How well do first-principles methods describe LiVO2(IO3)2 (P21/c)?

Volume
- calculated, r2SCAN: 13.04 Å³/atom
- lab: 13.16 Å³/atom (290 K, diffraction)